Simulation summary

DFT (r2SCAN) gives rock-salt ZrC [Fm-3m] (+0.75% biaxial strain in the (001) plane) a volume of 13 Å³/atom. Measurements on unstrained ZrC (Fm-3m) find a volume of 12.98 Å³/atom (298 K, diffraction).